Pd$_{2}$GeBi [No. 8], P = 7.5 GPa by DFT-PBE => cell length a 6.876 angstrom, unit-cell parameter b 8.341 angstrom, length of lattice vector c 5.346 angstrom, density 11.25 g/cm³, nearest-neighbor distance averaged over all atoms 2.688 angstrom, distance from germanium to the closest atom in its first coordination shell 2.623 angstrom
WNbAl10 [P312], -3% uniaxial strain along [0001] by DFT-r2SCAN (remark: doubtful) => density of states N(E) averaged over approximately E$_{F}$ ± 0.4 eV 0.273 states/eV per atom
double perovskite Ba$_{2}$CaTeO$_{6}$ by PET-OMat-S (machine-learned potential) => isotropic aggregate V$_{P}$ 5.683 km/s, S-wave velocity of the polycrystalline material 3.288 km/s, Debye temperature from elastic wave velocities 436.9 K
TiSi2O6 [C222] by PBE0 => calculated energy gap 6.81 eV
Zn$_{2}$Cd$_{3}$S$_{4}$Te [No. 119] by PET-OMat-S (machine-learned potential) => elastic tensor component C$_{44}$ 23.93 GPa, polycrystalline Poisson's ratio ν (Hill average) 0.338, isotropic aggregate V$_{P}$ 4.085 km/s, S-wave velocity of the polycrystalline material 2.021 km/s, Debye temperature from elastic wave velocities 229.9 K
In$_{2}$PAs [No. 115] by DFT-r2SCAN => formation energy -0.38 eV/atom
wurtzite CdS [P63mc], -2.4% biaxial strain in the (0001) plane by revTPSS => calculated direct band gap 1.225 eV [measured: unstrained CdS (wurtzite, P63mc): band gap 2.42 eV (at Γ)]
Ga3InN4 [Amm2] by revTPSS => calculated direct band gap 0.668 eV [measured: Ga3InN4 (alloy, P63mc): band gap 2.55 eV (film, 105 nm, 295 K, optical transmission)]
tin zirconium sulfide SnZrS$_{2}$ [No. 166], P = 0.5 GPa by DFT-PBEsol => V/N 21.3 Å3/atom
SnSi$_{4}$C$_{5}$ [No. 160], +1.2% (10-10) biaxial strain by PET-OMAD-S (machine-learned potential) => V/N 11.6 Å3/atom
VSeTe, sheet by DFT-PBE (remark: doubtful) => work function Φ 5.21 eV
cubic perovskite SrSnO$_{3}$ by DFT-PBE => V/N 13.9 Å3/atom [measured: SrSnO3 (Pnma): volume 13.07 Å³/atom (diffraction)]
Ti$_{2}$CuAl intermetallic [No. 123], +1% (001) biaxial strain by EAM (force field) => V/N 16.1 Å3/atom
Zr$_{2}$AlC MAX phase, +0.5% uniaxial deformation along [0001] by DFT-r2SCAN => density of states N(E) averaged over approximately E$_{F}$ ± 0.2 eV 0.314 states/eV per atom, energy relative to the unstrained structure 0.278 meV atom⁻¹, applied uniaxial stress (σ > 0 for tension) 1.067 GPa
lithium tantalum niobium oxide Li$_{2}$TaNbO$_{6}$ [No. 148], -1% uniaxial deformation along [1-100] by PW91 => calculated direct band gap 2.870 eV
Fe$_{3}$Co$_{4}$Ni$_{2}$Sn$_{3}$ intermetallic [No. 164] by DFT-PBE => magnetic moment 1.19 μ_B/atom